Ba2GeSe4 (Ama2) by TASK -> calculated smallest direct gap 2.951 eV
tetragonal LiCuSc2Te4 (I-42m, no. 121) by MVS -> calculated smallest direct gap 1.715 eV
InBN2 (P-4m2) by hybrid DFT (HSE06) -> calculated smallest direct gap 1.997 eV
InS (R-3m), -3% biaxial strain in the (0001) plane by HSE06+D3(BJ) -> calculated smallest direct gap 2.225 eV [observed: unstrained InS (β, orthorhombic): smallest direct gap = 2.58 eV]
monoclinic SrPb2O2I2 (C2/m, no. 12), +3% isotropic strain within the (001) plane by DD-r²SCANH+SOC -> calculated smallest direct gap 3.854 eV
rhombohedral Sr2LaTaO6 (R-3, no. 148), lattice parameters set to Ca2LaTaO6 values by hybrid DFT (HSE06) -> calculated smallest direct gap 5.739 eV
orthorhombic indium(II) selenide (InSe) (Pnnm, no. 58) by WC (remark: doubtful: it relaxed to a cell whose proportions differ from the given one's by over 8%) -> calculated smallest direct gap 1.042 eV [observed: InSe (layered): smallest direct gap = 1.42 eV (optical)]
rhombohedral Cu3VS3Se (R3m, no. 160), under uniaxial strain of -0.75% in the [11-20] direction by hybrid DFT (HSE06) -> calculated smallest direct gap 2.304 eV, E(ε) − E(0) 0.191 meV atom⁻¹, uniaxial normal stress (compression negative) -0.382 GPa
orthorhombic Mg3CaO4 (Pmmm, no. 47) by DD-r²SCANH -> calculated smallest direct gap 7.332 eV
hexagonal RbLaO2 (P63/mmc, no. 194) by r²SCANh -> calculated smallest direct gap 4.858 eV
orthorhombic Fr2CuAgTiTe4 (C222, no. 21) by hybrid DFT (HSE06) -> calculated smallest direct gap 2.149 eV
chalcopyrite copper thiogallate, under uniaxial strain of -3% in the [110] direction by hybrid DFT (HSE06) -> calculated smallest direct gap 2.201 eV, E(ε) − E(0) 5.538 meV atom⁻¹, uniaxial normal stress (compression negative) -3.119 GPa [observed: unstrained CuGaS2 (chalcopyrite, I-42d): band gap = 2.43 eV]